Calculated properties

Mo7 Sb8 Se14 [P3, no. 143] by DFT (r2SCAN) -> magnetization M 0.00 μB/atom
Be1 Hg1 Te2 [I4̄2d, no. 122], shells: Te 5p by PBEsol-1/2 on Te 5p -> direct-gap offset Eg,dir − Eg from PBEsol-1/2 on the tellurium 5p shell 0.00 eV
Pa2CCl2 [R-3m] by r2SCAN+D4 -> E_exf per unit area 13.85 meV/Å^2
Cd8 Cu16 S7 Se24 Si8 Te1 [Cm, no. 8], (111) surface plane by DFT (r2SCAN) -> surface energy 0.44 J/m²
Ba2 O6 Te1 Zn1 [C2/m, no. 12] by DFT (r2SCAN) -> B0 116 GPa [measured: Ba2 O6 Te1 Zn1 (12-layer polytype, R-3m): bulk modulus = 108 GPa (powder, synchrotron X-ray diffraction in a diamond anvil cell with neon)]
Al1 Bi1 O3 [R3m, no. 160], (101̄1) surface plane by DFT (r2SCAN) -> surface energy 0.97 J/m²
LaMgGa [P-62m], (0001) surface by DFT (r2SCAN) -> ΔE_N* (r2SCAN) -2.51 eV
As1 In1 S1 [P2₁/m, no. 11], (100) surface plane by r2SCAN+rVV10 -> ionisation energy 5.47 eV